DFT results

When trigonal SrMg<sub>2</sub>Bi<sub>2</sub> (No. 164) is calculated with BLYP, the volume per atom is 34 Å³/atom.
We ran PET-OMat-S+D3(BJ) (machine-learned potential) on trigonal ordered Ga<sub>0.5</sub>Al<sub>0.5</sub>As (No. 156) and found that its volume per atom is 23 Å³/atom.
We ran PET-MAD-S 1.6 (machine-learned potential) on wurtzite ZnO (No. 186) ((0001)-plane biaxial strain: +1.6%) and found that its volume per atom is 12 Å³/atom. As measured, unstrained ZnO (P63mc) has a volume of 11.90 Å³/atom (293 K, diffraction).
When L12 CuPd<sub>3</sub> is calculated with PET-OMAD-S (machine-learned potential), the volume per atom is 14 Å³/atom.